DFT results

Ti3AlC2 (P63/mmc), Cl substituting for C, 1 in 16
functional: DFT-r2SCAN
unit-cell parameter a: 3.090 Å
c lattice constant: 18.64 Å
mean dopant-site bond length (CN = 6): 2.305 Å
relative variation of the volume per atom: 1.424 %

InIr4Sr2Ge3 (P-4m2, #115), neutral missing iridium atom (v(Ir)) (site 2 of 3), pure-element reservoirs, 30-atom supercell
functional: SevenNet-l3i5 (machine-learned potential)
defect formation energy: 0.95 eV

Ti3Ru2 (P4/mmm), (110) surface, 4.3 Å film
functional: DFT-r2SCAN
surface energy per unit area: 2.34 J m-2

MnBa2Te3 (Pnma, #62)
functional: DFT-r2SCAN
remark: not the ground state
max. atomic spin moment m_s: 4.477 μ_B

AlNiRuMn (F-43m, #216), neutral antisite aluminum on the ruthenium sublattice (Al(Ru)), 32-atom supercell
functional: r²SCAN+rVV10
DOS within ~0.4 eV of E_F: 0.423 states/eV per atom
electron spin polarization in an energy window around E_F: 71.38 %
M_tot per cell: 33.06 μ_B
max. atomic spin moment m_s: 3.539 μ_B

4Hb-tantalum disulphide, bromine on the sulfur site (Br(S)) (site 1 of 2), 1 of 24 replaced
functional: rVV10
DOS within ~0.4 eV of E_F: 0.569 states/eV per atom

trilithium tantalate (Li3TaO4) (C2/m, #12)
functional: DFT-HSE06
theoretical width of the largest electronic gap close to E_F: 4.206 eV
theoretical highest occupied to lowest unoccupied eigenvalue gap: 4.206 eV
measured: Li3TaO4 (alloy, Fm-3m): band gap 4.65 eV

CuCo2Si2 (P4/mbm, #127), iron on the cobalt site (Fe(Co)), 1 of 12 replaced
functional: DFT-PBEsol
substitution energy: 0.23 eV

GaAu2Zr (Fm-3m, #225)
functional: GAM
remark: without LO-TO splitting
top zone-centre optical mode: 162 cm-1

(11-20)-oriented Al6Cu3Mn surface (P3m1, #156), 6.1 Å thick layer
functional: DFT-HSE06
magnetic moment: 0.38 μB per atom

RbCaCl3 (P4/mbm), (100) surface, 11.1 Å film
functional: DFT-r2SCAN
EA: 1.82 eV

VMnInF6 (P312, #149), neutral manganese interstitial (Mn(i)), pure-element reservoirs, 27-atom supercell
functional: mBEEF
remark: doubtful: it includes the strain energy of another functional's geometry
defect formation energy: 0.29 eV